Compound  Symmetry  Method  E_form [eV per atom]  lab value
Cs2CdCoO4  I-4  r²SCAN+U  -1.32  -
iron trigallide  P42/mnm, no. 136  r2SCAN  -0.10  formation enthalpy = -99.2 kJ/mol (powder, 298 K, direct synthesis calorimetry)
L10 PdNi  -  r2SCAN  0.04  -
Cu4VO5  P1  r2SCAN  -1.24  -
Mn2Sb2S5  C2/m, no. 12  r²SCAN+rVV10  -0.59  -
Zn10Ni3O16  P2/m  r²SCAN+U  -1.33  -
BaMg2Cd4  Pnma  r2SCAN  -0.22  -
Ba6PtTi2O11  Immm  r²SCAN+rVV10  -3.03  -
Ti3Al4O12  C2/m, no. 12  HSE06  -3.16  -
BaCaAlTaO6  F-43m  r2SCAN  -3.28  -
Pd2RbTe3  R-3m, no. 166  r²SCAN+rVV10  -0.61  -
Pd2Ca3O6  C2/c, no. 15  r2SCAN  -2.04  -